DFT results

Fe2 Mg1(10-10) slab (P63/mmc), 4.1 Å film by DFT-PBEsol -> density of states within about 0.2 eV of the Fermi level 0.801 states/eV per atom, spin polarisation near the Fermi level -36.93 %, largest spin moment on one atom 2.562 μB
Cu1 Sc1 Zr4(110) slab (P4/mmm), 6.7 Å film by hybrid DFT (HSE06) -> density of states within about 0.2 eV of the Fermi level 1.081 states/eV per atom
Al2 Cu1 La1 Ni1 (P4/nmm) by rMS-RPBEl -> density of states within about 0.2 eV of the Fermi level 0.849 states/eV per atom
Ba4 Ca5 Sr4(100) slab (I4/m), 22.2 Å film by DFT (r2SCAN) -> density of states within about 0.2 eV of the Fermi level 1.337 states/eV per atom
cobalt (Co), (0001) surface slab, about 10 Å thick by WC -> density of states within about 0.2 eV of the Fermi level 0.946 states/eV per atom, spin polarisation near the Fermi level -65.54 %, largest spin moment on one atom 1.710 μB
Sb1 Sc1 Se1 (P4/nmm) by HISS -> density of states within about 0.2 eV of the Fermi level 0.334 states/eV per atom
Ba1 Ga2 Pt2 Sr1(11-20) slab (P-3m1), 4.4 Å film by hybrid DFT (HSE06) (remark: doubtful) -> density of states within about 0.2 eV of the Fermi level 0.352 states/eV per atom
Fe3 Sn1 (Pm-3m) by DFT (r2SCAN) -> density of states within about 0.2 eV of the Fermi level 0.408 states/eV per atom, mean Fermi velocity 5.558 10⁵ m/s, spin polarisation near the Fermi level -15.43 %, largest spin moment on one atom 2.767 μB [experiment: Fe3 Sn1 (P63/mmc): ordered moment = 2.27 μB (single crystal, for Fe, 2 K, SQUID saturation magnetisation per Fe)]
CaZnGa3 (I4mm), (100) surface, 6.2 Å film by DFT (r2SCAN) -> density of states within about 0.2 eV of the Fermi level 0.392 states/eV per atom
Au1 Cu1 Pd1 Sn2, (11-20) surface slab, about 9 Å thick (on the ordered crystal's own axes), with Sb for the outermost Sn by DFT-PBEsol -> density of states within about 0.2 eV of the Fermi level 0.376 states/eV per atom
Mo8 Nb2 W1(001) slab (C2/m), 20.4 Å film by DFT-PBEsol -> density of states within about 0.2 eV of the Fermi level 0.713 states/eV per atom
NbAuAl (P-6m2) by MS-B86bl -> density of states within about 0.2 eV of the Fermi level 0.612 states/eV per atom, mean Fermi velocity 2.825 10⁵ m/s
TiTaMoAl (P4mm) by DFT (r2SCAN) -> density of states within about 0.2 eV of the Fermi level 0.488 states/eV per atom, mean Fermi velocity 3.131 10⁵ m/s
La3Ag2Al4 (C2/m) by vdW-DF-C09 -> density of states within about 0.2 eV of the Fermi level 0.707 states/eV per atom
Ag1 Cu1 La2, (110) surface slab, about 8 Å thick, with Au for the outermost Ag by BLYP (remark: doubtful) -> density of states within about 0.2 eV of the Fermi level 1.126 states/eV per atom
Cu1 Ta1 Ti1(100) slab (P4/nmm), 4.8 Å film by HSEsol -> density of states within about 0.2 eV of the Fermi level 0.648 states/eV per atom
Sc2Cu2In (P4/mbm) by OFR2 -> density of states within about 0.2 eV of the Fermi level 0.745 states/eV per atom
Eu2 I1 P1 (R-3m) by DFT (r2SCAN) -> density of states within about 0.2 eV of the Fermi level 2.703 states/eV per atom, mean Fermi velocity 0.279 10⁵ m/s, spin polarisation near the Fermi level 99.91 %, largest spin moment on one atom 6.873 μB
In4 Mn1 Rh5(101) slab (P4/mmm), 12.4 Å film by hybrid DFT (HSE06) -> density of states within about 0.2 eV of the Fermi level 0.252 states/eV per atom, spin polarisation near the Fermi level 4.46 %, largest spin moment on one atom 4.323 μB
Sr2Au2Bi (Cmmm), (110) surface, 9.0 Å film by optB88-vdW -> density of states within about 0.2 eV of the Fermi level 0.371 states/eV per atom
In2 Rh1(111) slab (Fm-3m), 7.2 Å film by rMS-RPBEl -> density of states within about 0.2 eV of the Fermi level 0.625 states/eV per atom
Ir1 Te6 V2(110) slab (C2/m), 7.7 Å film by DFT-PBEsol -> density of states within about 0.2 eV of the Fermi level 0.749 states/eV per atom, largest spin moment on one atom 0.000 μB
Ge1 Nb1 Ni1(100) slab (Pnma), 12.5 Å film by r2SCAN+rVV10 -> density of states within about 0.2 eV of the Fermi level 0.804 states/eV per atom
Bi1 Co3 La3(0001) slab (P63/m), 6.3 Å film by DFT-PBEsol -> density of states within about 0.2 eV of the Fermi level 0.740 states/eV per atom, largest spin moment on one atom 0.000 μB
Ag1 Au2 (Cmcm) by hybrid DFT (HSE06) -> density of states within about 0.2 eV of the Fermi level 0.244 states/eV per atom
MnCo (P-3m1) by HISS -> density of states within about 0.2 eV of the Fermi level 0.508 states/eV per atom, mean Fermi velocity 5.604 10⁵ m/s
Ga1 Ru1 V1 (I4mm) by SG4 -> density of states within about 0.2 eV of the Fermi level 0.511 states/eV per atom, mean Fermi velocity 3.226 10⁵ m/s
Pd6 Si1 Sn2(10-10) slab (P-62m), 12.0 Å film by hybrid DFT (HSE06) -> density of states within about 0.2 eV of the Fermi level 0.232 states/eV per atom
Ge3 Ni1 Ti4(100) slab (I4/mcm), 9.7 Å film by DFT-PBEsol -> density of states within about 0.2 eV of the Fermi level 1.106 states/eV per atom, largest spin moment on one atom 0.000 μB
Au4 Lu1(100) slab (I4/m), 9.9 Å film by DFT (LDA) -> density of states within about 0.2 eV of the Fermi level 0.384 states/eV per atom
Ag1 Ga2 La2 (P4/mbm) by DFT (r2SCAN) -> density of states within about 0.2 eV of the Fermi level 0.851 states/eV per atom
CaMgPt2Al (I-4m2) by hybrid DFT (HSE06) -> density of states within about 0.2 eV of the Fermi level 0.338 states/eV per atom